First-principles data

Calculations on AlGaI₆O₁₈ in P3 with DFT-PBEsol yield a volume per atom of 14.0 Å³/atom.
Calculations on the (001) surface of IrCoSi2 in P21 (9.2 Å film) with DFT-PBE yield a calculated band gap Eg of 0.00 eV.
With DFT-PBEsol, we obtain for Ca3LaIn4 in I-4m2 an E_f of -0.52 eV/atom.
Calculations on neutral Hᵢ in InAlNSb in P3m1 (vs. pure elements, 36 atoms/cell) with DFT-PBE yield a formation energy of -0.26 eV.
Calculations on In₂Ga₃As₄Sb in Cm with DFT-PBEsol yield a lowest optical-branch frequency at the BZ center (negative for an imaginary mode) of 47.59 cm-1.
Calculations on V4Co2Ni2SiGe3 in Fmm2 with DFT-PBE yield a density of 6.752 g/cm3, an average nearest-neighbor distance ⟨dNN⟩ of 2.358 Å, a length of lattice vector a of 7.803 Å, a unit cell dimension b of 7.807 Å, a lattice parameter c of 11.06 Å and an average bond length from Si to its 4 closest atoms of 2.345 Å.
Calculations on gallium telluride (GaTe) in R3m with PBE+D3(BJ) (remark: doubtful: the gap is so narrow that the bands may be crossed or inverted) yield a calculated minimum vertical band gap of 0.463 eV. When GaTe (P63/mmc) is measured, the smallest direct gap is 1.45 eV (film, optical transmission).
Calculations on a tetragonal silicon disulfide(110) slab in I4̄2d (slab thickness = 7.8 Å) with DFT-PBE yield a conduction band minimum below the vacuum level of 4.39 eV.
Calculations on an Au₄Ag(101̄1) slab in R3̄m (slab thickness = 7.4 Å) with MACE-MPA-0 (machine-learned potential) yield a surface energy per unit area of 0.80 J m⁻².
With vdW-DF-C09, we obtain for TiGe2O6 in C2/c an E_f of -2.15 eV/atom.
With DFT (LDA), we obtain for neutral In(S) (site 2 of 3) in In₂Ga₆Se₅S₃ in P3m1 (supercell size: 48 atoms) (remark: doubtful) a cell spin magnetic moment of 0.000 Bohr magnetons and a highest spin moment of any atom of 0.000 Bohr magnetons.
Calculations on F(O) (next to 1 Si) in sillimanite (Al₂SiO₅) (1 out of 20) with DFT (LDA) (remark: doubtful: it includes the strain energy of another functional's geometry) yield a substitutional energy of 3.97 eV.